| crystal | space group | case | theory | remark | result | lab value |
|---|---|---|---|---|---|---|
| LaAlPb | I41md | - | PET-OMat-S (machine-learned potential) | - | lowest ω<sub>opt</sub>(Γ) (< 0 if imaginary) -68.92 cm-1 | - |
| inverse spinel SnCd<sub>2</sub>O<sub>4</sub> | Imma | - | SevenNet-l3i5 (machine-learned potential) | - | volume 14.7 Å3/atom | SnCd2O4 (Pbam): volume 12.51 Å³/atom (diffraction) |
| Nb<sub>2</sub>CaO<sub>6</sub> | P4<sub>2</sub>/mnm | (001)-plane biaxial strain: -1.2% | r²SCAN | - | a-axis length 4.814 angstrom; length of lattice vector c 9.651 angstrom; density 4.780 g/cm3; ⟨d<sub>NN</sub>⟩ 2.004 angstrom; shortest Nb–X distance (X in the first shell) 1.971 angstrom; longest Nb–X distance (X = first-shell neighbor) 2.001 angstrom | unstrained Nb2CaO6 (Pbcn): density 4.72 g/cm³ |
| PtLa<sub>3</sub> | P6<sub>3</sub>/mmc | - | r²SCAN | doubtful | D(E) averaged from about 0.2 eV below to about 0.2 eV above E<sub>F</sub> 1.237 states/eV per atom | - |
| VMoSSe3 | P3m1 | on the lattice of TaMoSSe3 | PBE+D3(BJ) | - | net spin moment 0.15 μB/atom | - |
| InNaClI | R3m | external pressure of 2 GPa | B3LYP | - | calculated energy band gap 3.32 eV | - |
| AgCo<sub>9</sub> | Amm2 | - | r2SCAN+rVV10 | - | net spin moment 1.63 μB/atom | - |
| WNbS4 | C2/m | at 3 GPa | PBE+D3(BJ) | - | calculated energy band gap 0.00 eV | - |
| PtSnS<sub>4</sub> | - | free-standing 2D crystal, uniaxial strain ε<sub>xx</sub> = +2%, x ∥ shortest lattice vector | GLLB-SC | - | reciprocal of the direction-averaged inverse hole effective mass 0.559 m_0 | - |
| ordered RuGe<sub>0.5</sub>Si<sub>0.5</sub> | P2<sub>1</sub> | ε = +1.5% along [010], all other strain components zero | PBE | without LO-TO splitting | ω<sub>max</sub>(Γ) 405 cm-1 | - |
| Al2PSb | R3m | - | PBEsol | - | density 3.496 g/cm3; ⟨d<sub>NN</sub>⟩ 2.448 angstrom; a-axis length 4.101 angstrom; length of lattice vector c 20.22 angstrom; average of the 4 shortest interatomic distances from the Al site 2.521 angstrom | - |
| wurtzite MgTe | P6<sub>3</sub>mc | - | HSE06@PBE | - | calculated energy band gap 3.28 eV | band gap 3.49 eV (β, wurtzite, direct) |
| ordered Si<sub>0.5</sub>Ge<sub>0.25</sub>Sn<sub>0.25</sub> | P3m1 | ε = -2.25% along [1-100], all other strain components zero | r²SCAN | - | D(E) averaged from about 0.2 eV below to about 0.2 eV above E<sub>F</sub> 0.071 states/eV per atom; strain energy per atom 5.285 meV/atom; uniaxial stress σ (positive in tension) -3.077 GPa | - |
| AlSb | Cmcm | under uniaxial strain of +1.5% in the [010] direction | PBEsol | - | a-axis length 5.595 angstrom; cell parameter along the b axis 6.408 angstrom; length of lattice vector c 5.160 angstrom; density 5.341 g/cm3; ⟨d<sub>NN</sub>⟩ 2.807 angstrom; shortest Sb–X distance (X in the first shell) 2.807 angstrom | unstrained AlSb (cubic, F-43m): density 4.26 g/cm³ (298 K) |
| SnZn<sub>2</sub>GeO<sub>6</sub> | R3 | - | PBE | doubtful | ε<sub>∞</sub> (isotropic average) 5.024; polarization-averaged long-wavelength refractive index 2.241 | - |
| WNiO<sub>4</sub> | P2/c | under uniaxial strain of +1% in the [100] direction | SevenNet-l3i5 (machine-learned potential) | not the ground state; without LO-TO splitting | ω<sub>max</sub>(Γ) 842 cm-1 | unstrained WNiO4 (wolframite, monoclinic, P2/c): highest zone-centre phonon 891 cm⁻¹ (powder, Raman) |
| Al<sub>11</sub>W<sub>2</sub>Ti<sub>3</sub> | P4mm | - | PBEsol | - | volume 15.2 Å3/atom | - |
| PtCo3SiGe3 | Pm | - | vdW-DF2 | - | calculated energy band gap 0.00 eV | - |
| ZrSiO<sub>4</sub> | Cm | - | MACE-MPA-0 (machine-learned potential) | - | volume 24.1 Å3/atom | ZrSiO4 (I41/amd): volume 10.88 Å³/atom (diffraction) |
| ScB<sub>2</sub>N<sub>3</sub> | P3m1 | in the unit cell of AlB<sub>2</sub>N<sub>3</sub> | PBEsol | without LO-TO splitting | ω<sub>max</sub>(Γ) 1327 cm-1 | - |
| KScH<sub>2</sub>F<sub>2</sub> | R3m | - | vdW-DF-cx | - | calculated minimum direct energy gap 3.486 eV | - |
| Ti<sub>2</sub>Ni | Fm-3m | - | r²SCAN | - | volume 16.4 Å3/atom | Ti2Ni (Fd-3m): volume 14.94 Å³/atom (diffraction) |
| AgLaOS | P3m1 | external pressure of 0.5 GPa | LAK | doubtful: this method may have relaxed the cell to another structure than the given one | volume 22.9 Å3/atom | AgLaOS (P4/nmm) at ambient pressure: volume 18.53 Å³/atom (diffraction) |
| rock-salt LuBi | Fm-3m | +1.6% uniaxial strain along [111] | MACE-MPA-0 (machine-learned potential) | - | volume 30.0 Å3/atom | - |
| ordered Sn<sub>0.5</sub>Si<sub>0.5</sub>O<sub>2</sub> | Cmmm | ε = +1.6% along [100], all other strain components zero | PBE+D3 | - | strain energy per atom 3.992 meV/atom; uniaxial stress σ (positive in tension) 7.473 GPa | - |
| Mo<sub>2</sub>W<sub>2</sub>S<sub>3</sub>Te<sub>5</sub> | Pm | ε = +1.5% along [100], all other strain components zero | r2SCAN+D3(BJ) | - | ⟨d<sub>NN</sub>⟩ 2.542 angstrom; shortest W–X distance (X in the first shell) 2.399 angstrom; longest W–X distance (X = first-shell neighbor) 2.739 angstrom | - |
| VN | Fm-3m | - | PBE | - | D(E) averaged from about 0.2 eV below to about 0.2 eV above E<sub>F</sub> 0.825 states/eV per atom; mean magnitude of the group velocity on the Fermi surface 4.471 10⁵ m/s | - |
| Co<sub>2</sub>MoVSi<sub>2</sub> | P-4m2 | external pressure of 6 GPa | LAK | doubtful | D(E) averaged from about 0.2 eV below to about 0.2 eV above E<sub>F</sub> 0.911 states/eV per atom | - |
| NbInS2 | P-6m2 | - | LDA | - | D(E) averaged from about 0.2 eV below to about 0.2 eV above E<sub>F</sub> 0.311 states/eV per atom | - |
| AlNaSi | P4/nmm | - | SevenNet-l3i5 (machine-learned potential) | - | shear modulus (VRH average) 14.52 GPa; modulus of elasticity (Hill average) 37.89 GPa; elastic modulus C<sub>11</sub> 59.64 GPa; elastic modulus C<sub>12</sub> 18.50 GPa; elastic modulus C<sub>13</sub> 20.20 GPa; elastic modulus C<sub>33</sub> 54.40 GPa | - |
| Al<sub>2</sub>Ga<sub>3</sub>N<sub>2</sub>As<sub>3</sub> | R3m | - | LDA | - | calculated energy band gap 0.00 eV | - |
| Zr3HfO8 | Pmm2 | +3% uniaxial strain along [001] | r²SCAN | - | volume 11.5 Å3/atom | - |